First-principles data

Formula	Space group	System	measured	Method	Remark	Result
NiP2F12	I-42d	-	-	PBE+U	-	highest spin magnetic moment among all atomic sites 1.880 Bohr magnetons
Ni<sub>6</sub>BSi<sub>2</sub>	P-62m, No. 189	under biaxial strain of +1% in the (0001) plane	-	SevenNet-0 (machine-learned potential)	-	E(ε) − E(0) 0.774 meV per atom; average of the two in-plane principal stresses (tension taken as positive) 1.219 GPa
Cs<sub>2</sub>Pb<sub>2</sub>Br<sub>3</sub>I<sub>3</sub>	Pmmm, No. 47	at 2 GPa	Cs2Pb2Br3I3 (alloy, Pnma): band gap 2.17 eV (film, 295 K, optical absorption)	HSE06@PBE	-	calculated bandgap energy 1.22 eV
Ba<sub>2</sub>CrMnO<sub>6</sub>	P-3m1, No. 164	under biaxial strain of -1% in the (0001) plane	-	PBE	-	a 5.738 angstrom; c-axis length 4.780 angstrom; crystallographic density D<sub>x</sub> 5.819 g/cm^3; mean NN distance 2.112 angstrom; shortest bond length from Ba to its first coordination sphere 2.873 angstrom; distance from Ba to its farthest first-shell neighbor 3.022 angstrom
orthorhombic LaTiO<sub>3</sub>	Pnma, No. 62	+1.5% (001) biaxial strain, out-of-plane dimension fixed	-	WC	doubtful: the average over energy may be far from the value at the Fermi level itself, and can even change the other way	DOS near E<sub>F</sub> (about ±0.4 eV) 0.449 states/eV per atom
GeSi7C8	P3m1	-	-	SevenNet-0 (machine-learned potential)	without LO-TO splitting	maximum zone-center phonon frequency (no LO-TO splitting) 844 cm⁻¹
Ga4SeS3	P3m1	+2.4% uniaxial strain along [1-100], other dimensions held	-	LDA	-	calculated smallest valence-to-conduction band gap at the same k-point 0.916 eV
ordered Cd<sub>0.5</sub>Zn<sub>0.5</sub>Te	P-4m2, No. 115	constrained to the HgZnTe<sub>2</sub> lattice	-	PBE	-	bulk modulus B<sub>0</sub> 38 GPa
Na<sub>2</sub>SrSnO<sub>4</sub>	P-6m2, No. 187	-	-	PBE	-	harmonic mean of the directional hole effective masses 2.818 m_0
MoCo<sub>3</sub>GeSi<sub>3</sub>	R3, No. 146	at 4 GPa	-	PBE	-	DOS near E<sub>F</sub> (about ±0.2 eV) 0.759 states/eV per atom
NiBe	Pm-3m, No. 221	-	-	SevenNet-0 (machine-learned potential)	-	E<sub>form</sub> -0.48 eV atom⁻¹
B2 TiZn	Pm-3m	-	-	LDA	-	DOS near E<sub>F</sub> (about ±0.4 eV) 0.786 states/eV per atom
Ca<sub>3</sub>Mn<sub>2</sub>O<sub>7</sub>	Cmcm, No. 63	-3.6% [001] uniaxial strain	unstrained Ca3Mn2O7 (Cmcm): volume 11.21 Å³/atom (diffraction)	PBE	-	average volume per atom 11.2 Å³/atom
NbV<sub>3</sub>O<sub>8</sub>	P2/m, No. 10	-	-	PET-OMat-S (machine-learned potential)	-	lowest zone-center optical phonon frequency (negative if imaginary) -106.8 cm⁻¹
MgPb	P4/mmm, No. 123	+3.6% (001) biaxial strain, out-of-plane dimension fixed	-	PBE	without LO-TO splitting	maximum zone-center phonon frequency (no LO-TO splitting) 118 cm⁻¹
LaY	P-6m2	at 4 GPa	-	LDA	-	average volume per atom 28.7 Å³/atom
TaTiAl<sub>2</sub>	I4/mmm, No. 139	-	-	PBE	-	average volume per atom 16.4 Å³/atom
ordered WGe<sub>0.5</sub>Si<sub>1.5</sub>	Cm, No. 8	-	-	WC	-	DOS near E<sub>F</sub> (about ±0.2 eV) 0.111 states/eV per atom
ordered Ge<sub>0.5</sub>Si<sub>0.5</sub>O<sub>2</sub>	P2/c, No. 13	under biaxial strain of +1% in the (001) plane	-	PBE	-	E(ε) − E(0) 2.300 meV per atom; average of the two in-plane principal stresses (tension taken as positive) 4.592 GPa
RhAuPb4	I422	+1.6% uniaxial strain along [110]	-	PBEsol	-	average volume per atom 23.5 Å³/atom
HfWO<sub>5</sub>	I4mm, No. 107	-	-	PBEsol	-	electron effective mass 0.43 m_0
AgIn	P4/mmm, No. 123	initial space group Cmmm	-	PBEsol+SOC	-	DOS near E<sub>F</sub> (about ±0.2 eV) 0.344 states/eV per atom; average v<sub>F</sub> 12.72 10⁵ m/s
AlBN<sub>2</sub>	P-4m2, No. 115	under biaxial strain of +2% in the (110) plane	-	PBE	-	average volume per atom 8.4 Å³/atom
hcp Ir	-	under biaxial strain of +1% in the (0001) plane	-	MEAM (force field)	without LO-TO splitting	maximum zone-center phonon frequency (no LO-TO splitting) 274 cm⁻¹
Ga<sub>7</sub>N<sub>4</sub>As<sub>3</sub>	R3m, No. 160	-	-	PET-OMAD-S (machine-learned potential)	-	elastic tensor component C<sub>44</sub> 47.34 GPa; Poisson's ratio ν<sub>H</sub> in the Hill approximation 0.318; Vickers hardness predicted by an empirical model 6.371 GPa; longitudinal wave velocity of the polycrystalline aggregate 5.222 km s⁻¹; polycrystalline transverse sound velocity 2.697 km s⁻¹; Debye characteristic temperature from elastic data 358.9 K
Ga2AsSb	P-4m2	-	-	PBEsol	doubtful: the k-mesh, or the interpolation on it, may be too coarse	DOS near E<sub>F</sub> (about ±0.2 eV) 0.346 states/eV per atom
Pb<sub>2</sub>SiC	P-6m2, No. 187	-	-	r²SCAN+rVV10	doubtful: two programs disagree under rev-vdW-DF2	c-axis length 7.345 angstrom
Mo4SSeTe6	P3m1, trigonal	+1.6% biaxial strain in the (0001) plane	-	LDA	-	E(ε) − E(0) 5.779 meV per atom; average of the two in-plane principal stresses (tension taken as positive) 2.757 GPa
ordered Sn<sub>0.375</sub>Ge<sub>0.625</sub>	Cm, No. 8	-	-	PBEsol	-	average volume per atom 27.0 Å³/atom
AgCu<sub>3</sub>Ni<sub>2</sub>Sn<sub>2</sub>	Amm2, No. 38	at 8 GPa	-	PBE	-	distance from Cu to its farthest first-shell neighbor 2.863 angstrom; ΔV/V<sub>0</sub> -5.689 %
In<sub>2</sub>Ga<sub>2</sub>AlSb<sub>5</sub>	R3m, No. 160	-	-	MACE-MPA-0+D3(BJ) (machine-learned potential)	-	average volume per atom 31.1 Å³/atom
Fe<sub>7</sub>Pt<sub>8</sub>Ni	Cmmm, No. 65	under biaxial strain of -1% in the (001) plane	-	PBEsol	-	distance from Pt to its farthest first-shell neighbor 2.701 angstrom; strain along the (001) plane normal 0.652 %